## orthorhombic CoHf (Immm)
DFT-r2SCAN results
energy of formation: -0.30 eV per atom
expt.: CoHf (Pm-3m): formation enthalpy -95 kJ/mol (experimental value quoted from Guo and Kleppa)

## orthorhombic In$_4$Pd$_2$MgBa (Amm2)
DFT-r2SCAN results
energy of formation: -0.53 eV per atom

## tetragonal Pd$_4$RuY$_5$ (P4/mmm)
DFT-r2SCAN results
energy of formation: -0.80 eV per atom

## tetragonal Sc$_5$Sb$_4$As (I4/mmm)
DFT-r2SCAN results
energy of formation: -1.19 eV per atom

## triclinic VIn$_2$MgO$_6$ (P1)
r²SCAN+U results
energy of formation: -2.28 eV per atom

## tetragonal Pt$_2$BaP$_2$ (I4/mmm)
DFT-r2SCAN results
energy of formation: -0.92 eV per atom

## monoclinic RhAsP (P2$_1$)
DFT-r2SCAN results
energy of formation: -0.64 eV per atom

## rhombohedral WAm$_6$MgO$_{12}$ (R$\bar{3}$)
r²SCAN+U results
energy of formation: -3.05 eV per atom

## LaGa2Al2 (P4/nmm)
DFT-r2SCAN results
energy of formation: -0.51 eV per atom

## cubic RhGdTe (F$\bar{4}$3m)
DFT-r2SCAN results
energy of formation: -1.21 eV per atom

## orthorhombic YbLiSb (Pnma)
DFT-r2SCAN results
energy of formation: -1.06 eV per atom

## orthorhombic AuPt$_2$Ca$_3$ (Cmmm)
DFT-r2SCAN results
energy of formation: -0.91 eV per atom